r2SCAN meta-GGA run on Zn2ZrO4 (C2/m) finished: enthalpy of formation = -2.46 eV per atom
HSE06 hybrid DFT run on GeSb4Se4 (P-3m1, no. 164) finished: enthalpy of formation = -0.15 eV per atom
r2SCAN meta-GGA run on A15 Mo3Si (Pm-3n) finished: enthalpy of formation = -0.33 eV per atom [measured: formation enthalpy = -125.2 kJ/mol (298 K, combustion calorimetry)]
r2SCAN+rVV10 run on Tl2Nb3Cl9 (thallium niobium chloride) (C2/m, no. 12) finished: enthalpy of formation = -1.52 eV per atom
HSE06 hybrid DFT run on CuBaTeF (P4/nmm, no. 129) finished: enthalpy of formation = -2.14 eV per atom
r2SCAN meta-GGA run on titanium diantimonide (I4/mcm, no. 140) finished: enthalpy of formation = -0.41 eV per atom
HSEsol run on zinc-blende ZnPo finished: enthalpy of formation = -0.34 eV per atom
DFT (PBEsol) run on cobalt monoboride (Pnma, no. 62) finished: enthalpy of formation = -0.48 eV per atom
DFT (PBEsol) run on Hf3O (hafnium oxide) (R-3c, no. 167) finished: enthalpy of formation = -1.41 eV per atom
r2SCAN meta-GGA run on HfTaN (hafnium tantalum nitride) (P4/nmm, no. 129) finished: enthalpy of formation = -1.25 eV per atom
HSE06 hybrid DFT run on sapphire (aluminum(III) oxide) finished: enthalpy of formation = -3.15 eV per atom [measured: formation enthalpy = -1675.7 kJ/mol, or -3.4735 eV/atom (rhombohedral, 298 K)]
r2SCAN meta-GGA run on CsCl-type CoTi, spin-restricted finished: enthalpy of formation = -0.25 eV per atom [measured: CoTi (Pm-3m): formation enthalpy = -82.6 kJ/mol, or -0.428 eV/atom (298 K, direct synthesis calorimetry)]
r2SCAN+rVV10 run on LaAgIn5 intermetallic (P4/mmm, no. 123) finished: enthalpy of formation = -0.36 eV per atom
r2SCAN meta-GGA run on Y2ZrO5 (Cmcm) finished: enthalpy of formation = -3.80 eV per atom
r2SCAN meta-GGA run on VAs6O12 (R-3, no. 148) finished: enthalpy of formation = -1.40 eV per atom
r2SCAN meta-GGA run on Mg5CdS6 (magnesium cadmium sulfide) (C2/m, no. 12) finished: enthalpy of formation = -1.51 eV per atom
optB86b-vdW run on MgIr2Sn2 intermetallic (P-3m1, no. 164) finished: enthalpy of formation = -0.29 eV per atom
r2SCAN meta-GGA run on BaNi2Si2 (barium nickel silicide) (Cmcm, no. 63) finished: enthalpy of formation = -0.59 eV per atom
r2SCAN meta-GGA run on Sc2SiS (I41/amd, no. 141) finished: enthalpy of formation = -1.44 eV per atom
r2SCAN meta-GGA run on aluminium monotelluride (P-6m2, no. 187) finished: enthalpy of formation = -0.47 eV per atom
r2SCAN meta-GGA run on La8Ge5Te (I-4) finished: enthalpy of formation = -1.07 eV per atom
r2SCAN+rVV10 run on AgMgInSe3 (silver magnesium indium selenide) (C2221, no. 20) finished: enthalpy of formation = -0.81 eV per atom
DFT (PBEsol) run on Heusler Cu2ZrAl (Fm-3m) finished: enthalpy of formation = -0.38 eV per atom
HSE06 hybrid DFT run on LiSnI3 (lithium tin iodide) (Cmc21, no. 36) finished: enthalpy of formation = -0.86 eV per atom